DFT results

Q: What does WC give for scheelite-type PbWO4 in I4_1/a?
A: The E_f is -2.0 eV/atom.
As measured, it has a formation enthalpy of -1121 kJ/mol (298 K).

Task: estimate the PBEsol result for the (100) surface of WMoN2 in Pnnm (4.9 Å film).
Answer: electronic DOS in a window of about ±0.2 eV centered on the Fermi energy 0.445 states/eV per atom

Q: What does LDA give for TiSnO4 in P2_1/c (remark: doubtful: it includes the strain energy of another functional's geometry)?
A: The E_f is -2.5 eV/atom.

Q: What does SevenNet-l3i5 (machine-learned potential) give for the (100) surface of IrO2 in P42/mnm (11.4 Å film)?
A: The surface energy γ is 1.7 J/m^2.

Q: What does WC give for Ta5VC6 in P-3m1?
A: The electronic DOS in a window of about ±0.4 eV centered on the Fermi energy is 0.366 states/eV per atom.

Q: What does rev-vdW-DF2 give for a sheet of Sn2S3Se in C2/m (1 layer)?
A: The EA is 5.5 eV.

Q: What does r2SCAN give for As replacing O (site 3 of 6) in Ta3NbO10 in Amm2 (1 in 20) (remark: doubtful: it includes the strain energy of another functional's geometry)?
A: The energy of substitution is 5.8 eV.

Task: estimate the SevenNet-0 (machine-learned potential) result for LiVF4 in I4_1/a.
Answer: volume 10 Å³/atom

Task: estimate the PBEsol result for the (100) face of LaFeSi in P4/nmm (10.1 Å film) (remark: doubtful).
Answer: surface energy γ 1.6 J/m^2

Task: estimate the revTPSS result for the (100) face of Cd2SeS in Pmn2_1 (4.3 Å film) (remark: doubtful: it includes the strain energy of another functional's geometry).
Answer: surface energy γ 0.3 J/m^2

Task: estimate the rev-vdW-DF2 result for a two-dimensional (2D) nanosheet of CrSBr in Pmmn (2 layers).
Answer: E_vac − E_VBM 5.9 eV

Task: estimate the PBEsol result for the (001) face of B1 MgO (6.3 Å film).
Answer: calculated smallest direct gap 3.540 eV
In experiments on bulk MgO (Fm-3m), the band gap is 7.8 eV.

Task: estimate the PBEsol result for the (101) face of BaFe2P2 in I4/mmm (3.6 Å film) (remark: doubtful: the gap is so narrow that the bands may be crossed or inverted).
Answer: calculated smallest direct gap 0.135 eV

Q: What does r2SCAN+D3(BJ) give for a neutral In antisite on the Zn site in rhombohedral ZnIn2S4 in R3m (28-atom cell)?
A: The calculated largest eigenvalue gap in the neighborhood of the Fermi level is 1.263 eV and the calculated E_gap (HOMO-LUMO) is 0.000 eV.
As measured, ZnIn2S4 (R3m) has an optical gap of 2.99 eV (from a fit that assumes a direct allowed transition, at 91 K, by optical absorption, on a single crystal).

Q: What does r2SCAN give for a neutral S antisite on the Te site in Ge3SSeTe in P3m1 (24-atom cell, from the pure elements) (remark: doubtful: it includes the strain energy of another functional's geometry)?
A: The E_f is -0.5 eV.

Q: What does r2SCAN give for the (100) surface of VWSi4 in Cmmm (11.2 Å film)?
A: The electronic DOS in a window of about ±0.2 eV centered on the Fermi energy is 0.594 states/eV per atom.